First-principles data

ordered Mg0.75Zn0.25O [#160], +2% biaxial strain in the (0001) plane; PBE; relative change in the (0001) interplanar spacing: -0.718 %
Hf2Zr2N3 [R3m]; LDA (remark: doubtful: it includes the strain energy of another functional's geometry); ΔEf: -1.9 eV/atom
Ba3Cr2Si4O14 [C2]; PBE+U; max. atomic spin moment ms: 2.950 Bohr magnetons
HfZrS3Se [#156], +2% uniaxial strain along [0001]; MACE-MPA-0+D3(BJ) (machine-learned potential); strain energy: 1.070 meV per atom; uniaxial stress (tension positive): 0.709 GPa
GeSi11 [Pmm2], +2% uniaxial strain along [010]; PBEsol (remark: doubtful: the gap is so narrow that the bands may be inverted); effective mass of electrons: 0.27 m₀
GeO2 [I41/amd]; HSE06; calculated energy gap: 3.8 eV [experiment: GeO2 (rutile, P42/mnm): band gap 4.68 eV]
Na2TiMoO6 [P4/mmm]; MACE-MPA-0 (machine-learned potential); elastic modulus C44: 69.99 GPa
lanthanum thorium tungsten boride LaThW2B8 [#38]; SevenNet-0 (machine-learned potential); V/N: 11 Å3/atom
SiO2 (silica) [#180], +2% biaxial strain in the (10-10) plane, other dimensions held; r²SCAN; ⟨dNN⟩: 1.624 Å; d_min(Si–first shell): 1.623 Å; first-shell Si bond distance (max.): 1.627 Å
Fe5Co2Pt2Ni intermetallic [#123], -2% uniaxial strain along [110]; PBEsol; V/N: 12 Å3/atom
copper lead zirconium selenide Cu2PbZrSe4 [#6]; PET-OMat-S (machine-learned potential); K0: 60 GPa
ordered CdSe0.5Te0.5 [#160]; HSE06; calculated smallest direct gap: 0.941 eV
open-framework silicon (Si24), -2.25% biaxial strain in the (001) plane, other dimensions held; SCC-DFTB (tight binding) (remark: without LO-TO splitting); maximum zone-center phonon frequency (no LO-TO splitting): 549 1/cm [experiment: unstrained Si (diamond cubic, Fd-3m): highest zone-centre phonon 520 cm⁻¹ (single crystal, micro-Raman)]
Mn5O8 [C2/m]; TPSS (remark: doubtful: it includes the strain energy of another functional's geometry); ΔEf: -1.7 eV/atom
Sn3Ge [C2/m]; PBEsol; a: 11.36 Å; unit-cell edge length b: 11.19 Å; cell parameter along the c axis: 3.107 Å; calculated density: 7.209 g cm⁻³; ⟨dNN⟩: 2.803 Å; β (conventional cell): 90.09 deg
HfVSSe3 [#156], -0.5% uniaxial strain along [1-100]; PBE+D3(BJ); V/N: 21 Å3/atom